First-principles data

B2O3 (diboron trioxide) (Cm, monoclinic) / HSE / volume: 12.3 Å³/atom; vs experiment: B2O3 (P3121): volume = 9.05 Å³/atom (diffraction)